First-principles data

1. Pt$_5$InAs (P4/mmm): DFT (r2SCAN) bulk modulus 210 GPa
2. Ta$_4$Co$_4$AlGe$_3$ (P-43m): DFT (r2SCAN) bulk modulus 197 GPa
3. Li$_2$O$_2$ (C2/m): DFT (r2SCAN) bulk modulus 73 GPa [experiment: Li2O2 (P63/mmc): bulk modulus = 94.77 GPa (powder, synchrotron XRD in a diamond anvil cell to 57 GPa)]
4. CsPt$_9$AgSiSb$_2$ (Amm2): DFT (r2SCAN) bulk modulus 81 GPa